Formula & Symmetry & System & Method & Remark & Result & expt. \\
\hline
cubic perovskite BaNbO₃ & - & - & DFT-PBEsol & - & E_f -2.95 eV per atom & - \\
SrScB₄C₄ & P4/m, #83 & -3% uniaxial strain along [110] & PET-OMat-S (machine-learned potential) & - & V/N 10.4 Å3/atom & - \\
Sc8AlInN10 & P2/m & +3% biaxial strain in the (001) plane & DFT-HSE06 & doubtful: the step to a band edge, which was taken from another method's bands, may not hold here & calculated lowest direct bandgap 1.317 eV & - \\
WMoO₆ & Imma, #74 & +1.2% uniaxial strain along [001] & DFT (LDA) & - & length of lattice vector a 7.440 Å; unit-cell parameter b 7.441 Å; c-axis lattice parameter 7.912 Å; mass density 5.699 g/cm3; mean distance to the closest neighbouring atom 1.809 Å; shortest W nearest-neighbour distance 1.747 Å & - \\
Sr₂HfNbO₆ & P4/mmm, #123 & - & rSCAN & - & DOS near EF (about ±0.2 eV) 0.254 states/eV per atom & - \\
C & - & ultrathin sheet, +1.5% uniaxial strain along a shortest lattice vector & PET-MAD-S 1.6 (machine-learned potential) & - & minimum optical phonon frequency ω_min at the Γ point (imaginary modes negative) 815.9 cm-1 & - \\
Hf₂ZrS₂Se₄ & - & ultrathin sheet, -1% biaxial strain in its plane & DFT-PBEsol & - & valence band maximum below the vacuum level 5.61 eV & - \\
LiBeAs & P4/nmm, #129 & +0.75% biaxial strain in the (110) plane & PBEsol+D3(BJ) & - & V/N 13.7 Å3/atom & unstrained LiBeAs (P4/nmm): volume 14.57 Å³/atom (diffraction) \\
Tl₂SbBi & P4/mmm, #123 & - & DFT (LDA) & doubtful & ⟨vF⟩ 6.157 10⁵ m/s & - \\
MgHgZnTe₃ & P3m1, #156 & -3% biaxial strain in the (0001) plane & PBE0@PBE & - & calculated lowest direct bandgap 1.739 eV & - \\
In2GaAlAs4 & P-4m2 & on the lattice of In2GaAlSb4 & DFT-r2SCAN & - & mean distance to the closest neighbouring atom 2.720 Å; mean As-site bond distance (CN = 4) 2.754 Å & - \\
PtSe2 & - & sheet, -1% biaxial strain in its plane & SevenNet-0 (machine-learned potential) & - & minimum optical phonon frequency ω_min at the Γ point (imaginary modes negative) 110.8 cm-1 & - \\
Ba₅OSe₄ & I4/mmm, #139 & - & DFT-PBEsol & - & mass density 5.107 g/cm3; mean distance to the closest neighbouring atom 3.051 Å; length of lattice vector a 4.573 Å; c-axis lattice parameter 31.67 Å; Ba-site bond distance averaged over the first neighbor shell 3.182 Å & - \\
NaVPO₅ & C2/c, #15 & no spin & DFT-r2SCAN & - & calculated energy band gap 0.00 eV & - \\
HfZrSi₂O₈ & I4̄m2, #119 & +2.4% uniaxial strain along [100], other dimensions held & DFT-PBE & - & calculated lowest direct bandgap 4.843 eV & - \\
In₅P₄Sb & R3m, #160 & - & DFT-PBEsol & - & length of lattice vector a 4.241 Å; c-axis lattice parameter 52.21 Å; mass density 5.020 g/cm3; mean distance to the closest neighbouring atom 2.568 Å; shortest P nearest-neighbour distance 2.530 Å; maximum first-shell P–neighbour separation r_max 2.578 Å & - \\